compound; symmetry; theory; remark; result; expt.
MgHfB4; P6/mmm; DFT-r2SCAN; -; volume 9.8 Å³/atom; -
Ni2BeSi2; P-3m1; r2SCAN, from the Fermi surface; -; mean plasma frequency 5.27 eV; -
InSiHS; P21/m; r2SCAN+rVV10; -; "density 3.02 g/cm³; energy above competing phases 145 meV/atom; cohesive energy 3.43 eV/atom"; -
NaSbS2; Cc; r2SCAN+rVV10; -; net magnetic moment 0.00 μB/atom; -
L12 Rh3Sc; -; DFT-r2SCAN; -; phonon-limited resistivity at 300 K 14.2 μΩ cm; -
AuKS2; C2/m; r2SCAN+rVV10 with independent particles and HSE06's gap, at 589 nm; -; "birefringence at 589 nm, if that lies below the direct gap 1.444; refractive index at 589 nm, if that lies below the direct gap 2.69"; -
Mo2BaAs2; R-3; r2SCAN+rVV10; -; "density 6.02 g/cm³; cohesive energy 4.73 eV/atom; states at Fermi level 0.629 per eV per atom"; -
SnKI3; R3c; the Wannier-Mott model (on r2SCAN's masses and permittivity); -; "radius of the exciton by the Wannier-Mott model 30.7 Å; binding energy of the exciton by the Wannier-Mott model 0.039 eV"; -
Ga2Te5; I4/m; r2SCAN+rVV10; -; "density 5.85 g/cm³; energy above competing phases -16 meV/atom; cohesive energy 2.92 eV/atom"; density 5.85 g/cm³ (tetragonal)
CsSbSCl2; Cm; r2SCAN+rVV10; -; volume 32.8 Å³/atom; -
Al2Se3; Cc; DFT-r2SCAN; -; "density 3.81 g/cm³; energy above competing phases -44 meV/atom; cohesive energy 3.96 eV/atom"; "density 3.91 g/cm³ (monoclinic); Al2Se3 (phase not stated): cohesive energy 3.93 eV per atom (heats of formation)"
SnPd2Te6; P-3m1; r2SCAN, from the optical spectrum; -; plasma energy of the free electrons 3.86 eV; -
CrScSe2S; P-1; DFT-r2SCAN; -; "density 4.55 g/cm³; cohesive energy 4.51 eV/atom"; -
defect chalcopyrite Ga2CdSe4; I-4; G0W0 with the Wannier-Mott model (from r2SCAN); -; energy of the lowest direct exciton by G0W0 and the Bethe-Salpeter equation 2.76 eV; -
NbP3O10; P-1; DFT-r2SCAN; without LO-TO splitting; highest zone-center phonon frequency 1365 cm-1; -
CsCl-type AgCl; -; DFT-HSE06; -; theoretical band gap 2.01 eV; AgCl (Fm-3m): band gap 3.2 eV (indirect)
Al2CuKTe4; Ama2; r2SCAN+rVV10; or more; hole mass in the heaviest direction 50 mₑ; -
Ru2BaB2; I4/mmm; DFT-r2SCAN; -; volume 18.1 Å³/atom; -
ThNF; P4/nmm; DFT-r2SCAN; -; theoretical band gap 3.12 eV; ThNF (R-3m): band gap 3.0 eV (approximate experimental value)
BiAgO2; R-3m; DFT-r2SCAN; -; "electronic permittivity 5.99; lowest optical vibration 5 cm⁻¹; highest vibration at Γ, with the longitudinal shift 582 cm⁻¹"; -
RuLiO2; Pnnm; DFT-r2SCAN; -; "share of sunlight that a flat surface absorbs 52 %; transmittance of daylight through a film 200 nm thick 0.0 %"; -
monoclinic Ni3Ta; -; DFT-r2SCAN; -; root-mean-square Fermi velocity 2.81 10⁵ m/s; -
BiMnK; P4/nmm; DFT-HSE06; -; theoretical band gap 1.20 eV; -
SnF2; P4_2/mnm; r2SCAN with independent particles and HSE06's gap; -; "electronic permittivity by independent particles 3.54; Abbe number 14.9; spread of the onset of absorption between polarisations 0.79 eV; absorption coefficient at 589 nm 0.00 per μm"; -